Simulation summary

We ran r2SCAN meta-GGA on Pt3ZnS6 (Cmmm) and found that its calculated E_g is 0.00 eV.
When Co2GaAl (P4/mmm) is calculated with revPBE, the calculated E_g is 0.00 eV.
When the (112̄0) surface of ordered Hg₀.₅Zn₀.₅Te (R3m, #160) (t_film = 4.4 Å) is calculated with DFT (PBE), the calculated E_g is 1.81 eV.
When a sheet of Ge2SbBiS5 (P3m1) (1 layer) is calculated with rev-vdW-DF2, the calculated E_g is 0.72 eV.
We ran PBE0@PBE on SrMgO₂ (Pnma, #62) and found that its calculated E_g is 5.51 eV.
We ran DFT (PBEsol) on Pb4Sn2SeSTe4 (Cm) and found that its calculated E_g is 0.20 eV.
We ran HSEsol on the (001) surface of NaCl-type YbS (t_film = 8.5 Å) (remark: 4f levels left out) and found that its calculated E_g is 3.04 eV. In the lab, bulk YbS (Fm-3m) shows a band gap of 1.0 eV (approximate).
When ordered Mg₀.₅Cd₀.₅O (P3m1, #156) is calculated with DFT (PBE), the calculated E_g is 0.84 eV.
We ran DFT (PBEsol) on the (001) surface of Na₃AsS₄ (P4̄2₁c, #114) (t_film = 10.8 Å) and found that its calculated E_g is 1.79 eV.
When the (112̄0) surface of GaSe (P6₃/mmc, #194) (t_film = 7.7 Å) is calculated with AM05, the calculated E_g is 0.78 eV. In experiments on bulk GaSe (layered), the band gap is 2.05 eV (300 K, direct).
When the (100) surface of ordered Al₀.₅Ga₀.₅N (P4̄m2, #115) (t_film = 14.1 Å) is calculated with DFT (PBEsol), the calculated E_g is 2.08 eV.
We ran DFT-LDA on Fe₂Ni₂Tl₂TeS₃ (C2, #5) (remark: not the ground state) and found that its calculated E_g is 0.00 eV.
We ran r2SCAN meta-GGA on the (112̄0) surface of LiInO₂ (R3̄m, #166) (t_film = 6.4 Å) and found that its calculated E_g is 1.99 eV. In the lab, LiInO2 (I41/amd) shows an optical gap of 4.0 eV (from a Tauc plot, at an unstated temperature, by diffuse reflectance, on a powder).
When Hg (P6/mmm) is calculated with DFT (PBE), the calculated E_g is 0.00 eV. When Hg (solid, R-3m) is measured, the band gap is 0 eV (a metal, no gap).
We ran HSE06 hybrid DFT on a sheet of CrCl3 and found that its calculated E_g is 4.10 eV.
When a freestanding sheet of Ta₂Sn₂Se₅S₃ is calculated with rSCAN, the calculated E_g is 0.00 eV.
We ran DFT (PBEsol) on the (101̄1) surface of hcp Cd (P6₃/mmc, #194) (t_film = 14.3 Å) and found that its calculated E_g is 0.00 eV. Experiment gives bulk Cd (P63/mmc) a band gap of 0 eV (a metal, no gap).
We ran HSE03 on NaLaHfSnO6 (I-4) and found that its calculated E_g is 5.58 eV.
We ran HSE06@PBE on KNaTaNbO6 (F-43m) and found that its calculated E_g is 3.73 eV.
We ran DFT (PBE) on HfVO4 (Pc) and found that its calculated E_g is 0.00 eV.
When MgZnO2 (P-4m2) is calculated with HSE06 hybrid DFT, the calculated E_g is 3.68 eV. Experiment gives Mg0.5Zn0.5O (alloy) a band gap of 4.5 eV (film).
When Sr₂HfNbO₆ (P4/mmm, #123) is calculated with r2SCAN meta-GGA, the calculated E_g is 0.00 eV.
We ran PBE+D3(BJ) on the (0001) surface of β-Si₃N₄ (t_film = 7.3 Å) and found that its calculated E_g is 1.80 eV. When bulk Si3N4 (amorphous) is measured, the band gap is 5.0 eV (stoichiometric).
We ran PBE0@PBE on SnPI (Cm) and found that its calculated E_g is 1.57 eV.
We ran DFT (PBEsol) on the (0001) surface of Re2Cr (P-3m1) (19.7 Å film) (remark: doubtful) and found that its calculated E_g is 0.00 eV.
We ran DFT (PBEsol) on RuCo₂ (C2/m, #12) and found that its calculated E_g is 0.00 eV.
We ran r2SCAN meta-GGA on the (010) surface of Si2N2O (Cmc21) (8.3 Å film) and found that its calculated E_g is 3.57 eV.
We ran DFT (PBE) on a (110) film of HfSnS4 (about 8 Å thick ({100} on the underlying cubic axes), with Te for the outermost S) (remark: doubtful: the gap is so narrow that the bands may be crossed or inverted) and found that its calculated E_g is 0.10 eV.
We ran r2SCAN meta-GGA on the (101̄0) surface of beta-Pd₂As (t_film = 5.8 Å) and found that its calculated E_g is 0.00 eV. In the lab, bulk Pd2As (Fe2P type (C22), P-62m) shows a band gap of 0 eV (a metal, no gap).
We ran PBE0@PBE on Ga5BiAl2O12 (R3) and found that its calculated E_g is 4.09 eV.
We ran DFT (PBEsol) on the (001) surface of Ti (Fm3̄m, #225) (t_film = 12.2 Å) and found that its calculated E_g is 0.00 eV. In experiments on bulk Ti (P63/mmc), the band gap is 0 eV (a metal, no gap).
We ran DFT-LDA on the (100) surface of MoIrCuAl₆ (I4mm, #107) (t_film = 4.0 Å) and found that its calculated E_g is 0.00 eV.